the RPA on the spins' coupling (on r2SCAN+U's orbitals) gives RbLiFe2Si4O12 [C2] an energy of antiparallel relative to parallel spins in the random phase approximation of -10 meV per magnetic atom.
Experimentally, Th2Fe7 (Ce2Ni7 type, P63/mmc) has a saturation moment per atom of 1.07 μB (0 K). r²SCAN gives Gd2Co7-type Th2Fe7 a maximum atomic magnetic moment μ_max of 2.72 μB, a spontaneous magnetization of 1.26 T, a Fermi-level spin polarization magnitude of 43 % and an energy advantage of parallel spin alignment over the best alternative arrangement of 71 meV per magnetic atom.
r²SCAN predicts that GeAs2Te4 [R-3m] has a G of 17.9 GPa and an elastic modulus of 43.9 GPa.
r²SCAN gives orthorhombic ScTi4N5 [Immm, no. 71] a formation energy per atom of -1.98 eV per atom.
Measurements on Pb7Bi4Se13 (C2/m) find a band gap of 0.29 eV (monoclinic). HSE06 gives monoclinic Pb7Bi4Se13 [C2/m, no. 12] a calculated VBM–CBM gap of 0.95 eV.
AFQMC on cohesion (with the RPA's size correction) predicts that chalcopyrite BeSnAs2 [I-42d, no. 122] has an E_coh (AFQMC) of 3.483 eV per atom and a relative correlation contribution to the cohesive energy of 48 %.
r²SCAN predicts that monoclinic Ba3PdIn2 [C2/c, no. 15] has a magnetic moment per atom of 0.00 μ_B/atom.
In the lab, Na3BP2 (P21/c) shows a volume of 23.12 Å³/atom (diffraction). r2SCAN+rVV10 gives monoclinic Na3BP2 [P21/c, no. 14] an atomic volume of 22.5 Å3/atom.
HSE06 predicts that triclinic Li2Mo3S4 [P1, no. 1] has a calculated Eg (direct) of 2.28 eV.
r²SCAN gives rhombohedral CaMgS2 [R-3m, no. 166] a formation energy per atom of -2.04 eV per atom.
r²SCAN gives orthorhombic Sr2EuAs4 [Fdd2, no. 43] an atomic volume of 28.0 Å3/atom.
HSE06 gives Ga4SnSb2Te [I-4] a magnetic moment per atom of 0.00 μ_B/atom.
r²SCAN gives orthorhombic EuNi2Ga3 [Cmcm, no. 63] a formation energy per atom of -0.55 eV per atom.
the RPA on formation and cohesion (on r2SCAN's orbitals) predicts that tetragonal Sr4Zn [I4/mmm, no. 139] has a RPA atomization energy per atom of 1.50 eV per atom and a compound formation energy from RPA total energies of -0.051 eV per atom.
spin-polarised G0W0@HSE06 predicts that TaVO4 [I41md] has a HSE06+G0W0 offset of the lowest empty d level above the conduction band minimum of 0.00 eV.
HSE06 gives orthorhombic ZnAlSbTe [Pmm2, no. 25] a calculated Eg (direct) of 1.54 eV.
r²SCAN gives the (100) surface of FeCo8 [I4/mmm] a γ_surf of 2.69 J/m².
Measurements on CrAsO4 (phase not stated) find a formation enthalpy of -1062.1 kJ/mol (298.15 K). r2SCAN+U gives β-CrAsO4 a formation energy per atom of -1.82 eV per atom.
r2SCAN+DMFT at 600 K gives K2NiF4-type Ba2RuO4 [I4/mmm, no. 139] a proportion of states on the magnetic ions at that gap's poorer edge of 0.00 %.
r2SCAN+U+rVV10 predicts that orthorhombic K3CoBr5 [Pnma, no. 62] has a formation energy per atom of -1.55 eV per atom.
In experiments on Ba2YNbO6 (Fm-3m), the band gap is 3.8 eV (powder, diffuse reflectance). G0W0 with the Bethe-Salpeter equation (from r2SCAN) gives Ba2YNbO6 [Fm-3m] a calculated G0W0+BSE optical gap of 4.20 eV, a lowest direct exciton energy (G0W0+BSE) of 4.20 eV and a calculated exciton binding energy Eb accounted for in the optical band gap of 0.75 eV.
r²SCAN gives orthorhombic TaNb3Ni2 [Fmm2, no. 42] a magnetic moment per atom of 0.00 μ_B/atom.
r²SCAN predicts that LiV2N3 [P63/mcm] has a theoretical density of 5.04 g/cm3, an energy relative to competing phases of 19 meV/atom, a cohesive energy of 5.34 eV per atom and a D(EF) of 0.24 per eV per atom.
r2SCAN+U predicts that triclinic CuAuF5 [P-1, no. 2] has a theoretical density of 6.16 g/cm3 and an energy relative to competing phases of 2 meV/atom.
r2SCANh predicts that SrCu3Sn4O12 [Im-3] has an atomic volume of 11.3 Å3/atom.
r2SCAN+rVV10 gives monoclinic Li2CaI4 [C2/m, no. 12] an atomic volume of 35.5 Å3/atom.
r2SCAN+rVV10 gives the (010) surface of HgCd2SeS2 [Cmc21] a γ_surf of 0.42 J/m².
r²SCAN gives rhombohedral Mg2MnFe3 [R-3m, no. 166] a calculated VBM–CBM gap of 0.00 eV.
r2SCAN+rVV10 gives tetragonal BaGa2Te4 [P4/nbm, no. 125] a magnetic moment per atom of 0.00 μ_B/atom.
r2SCAN+rVV10 predicts that tetragonal SrIn2I8 [I422, no. 97] (remark: the crystal is unstable) has an energy required to liberate iodine as a solid of 0.51 eV per I atom.
HSE06 gives tetragonal NaAlS2 [I-42d, no. 122] a calculated Eg (direct) of 4.78 eV.
r²SCAN gives monoclinic Ag3Hf2F14(010) [C2/m, no. 12] (remark: perhaps lowered by a distortion) a γ_surf of 0.48 J/m².